Ni2Pt5 (I4/mmm) | MACE-MPA-0 (machine-learned potential) | volume per atom: 14 Å^3/atom
BaAl4O7 (C2/c), +3.6% uniaxial strain along [001] | DFT-r2SCAN | volume per atom: 14 Å^3/atom
ordered Rb0.5Na2.5As (Immm), (010) plane strained biaxially by +0.5% | PET-OMat-S (machine-learned potential) | volume per atom: 33 Å^3/atom
V4Ta3 (I4/mmm) | DFT-r2SCAN | volume per atom: 15 Å^3/atom
WZr4 (I4/m) | WC | volume per atom: 21 Å^3/atom
MgHg3CdTe5 (R3m) | DFT-HSE06 | volume per atom: 35 Å^3/atom
Cs2MnCl4 (I4/mmm) | DFT-HSE06 (remark: not the ground state) | volume per atom: 33 Å^3/atom
strontium hafnium sulfide (R-3) | DFT-r2SCAN | volume per atom: 25 Å^3/atom
Hf3TiCr2Si4 (Amm2), +1% uniaxial strain along [100] | DFT-HSE06 | volume per atom: 15 Å^3/atom
MoCa2O5 (C2) | CHGNet 0.3.0 (machine-learned potential) | volume per atom: 16 Å^3/atom
C2N4O4Te3 (C2/c), +3% uniaxial strain along [100] | rVV10 | volume per atom: 18 Å^3/atom
CoPt5Cu4 (P4/mmm) | DFT-HSE06 | volume per atom: 14 Å^3/atom
selenium (Cmme) | r²SCAN+D3(BJ)+SOC | volume per atom: 30 Å^3/atom [measured: Se (P21/c): volume 30.28 Å³/atom (diffraction)]
Al3B2Sb5 (I-4m2), -1.5% biaxial strain in the (001) plane | PET-MAD-S 1.6+D3(BJ) (machine-learned potential) | volume per atom: 24 Å^3/atom
MoTe2F (R-3m) | DFT-PBEsol | volume per atom: 22 Å^3/atom
MnO3Cl (Cmc2_1), at 4 GPa | MACE-MPA-0+D3(BJ) (machine-learned potential) | volume per atom: 16 Å^3/atom
Y3C (R-3m), at 1 GPa | OFR2 | volume per atom: 25 Å^3/atom
Cd3MgSe3Te (Pmm2), (001) plane strained biaxially by +0.5% | DFT-r2SCAN | volume per atom: 24 Å^3/atom
AgZrGe2 (P4/nmm) | DFT-r2SCAN | volume per atom: 18 Å^3/atom
Y3ZnGa2 (I4/mmm), -3% biaxial strain in the (001) plane | DFT-PBEsol | volume per atom: 21 Å^3/atom
HgCd2SSe2 (Cm) | DFT-r2SCAN | volume per atom: 28 Å^3/atom
Bi5InCa2 (I4/mmm) | DFT-r2SCAN | volume per atom: 30 Å^3/atom
Te2Se (R3m) | r²SCAN+D3(BJ) | volume per atom: 31 Å^3/atom
NbSr4Sb3O14 (Cm), (001) plane strained biaxially by -2% | DFT-PBEsol | volume per atom: 14 Å^3/atom